GaB3N2As2 in P3m1 by PET-OMAD-S (machine-learned potential) (remark: without LO-TO splitting) -> top zone-centre optical mode 916 cm-1
KNaHI in P4mm by SevenNet-l3i5+D3(BJ) (machine-learned potential) (remark: without LO-TO splitting) -> top zone-centre optical mode 676 cm-1
HfSn3S3Se5 in Pm by PET-OMat-S+D3(BJ) (machine-learned potential) (remark: without LO-TO splitting) -> top zone-centre optical mode 310 cm-1
orthorhombic tridymite (SiO2) in C2221, (001) plane strained biaxially by +2% by DFT (PBE) (remark: without LO-TO splitting) -> top zone-centre optical mode 1214 cm-1 [lab value: unstrained SiO2 (rutile (stishovite), P42/mnm): highest zone-centre phonon 967 cm⁻¹ (Raman scattering)]